DFT results

ordered Cd₀.₇₅Zn₀.₂₅Se₀.₇₅Te₀.₂₅ (No. 8), -0.75% uniaxial strain along [100] / GLLB-SC / calculated direct band gap: 1.117 eV
MoRu3 (P63/mmc) / PBEsol / minimum optical phonon frequency ω_min at the Γ point (imaginary modes negative): 124.3 cm-1
SrRuIrAs2 (I-4m2) / OFR2 / formation enthalpy: -0.69 eV atom⁻¹
zinc-blende SiGe (F-43m), +3.6% shear strain between [001] and [110] / PBEsol (remark: without LO-TO splitting) / top zone-centre optical mode: 412 cm-1; vs experimental value: Si0.5Ge0.5 (diamond-type random alloy, Fd-3m): highest zone-centre phonon 490 cm⁻¹ (film, 300 K, Raman scattering)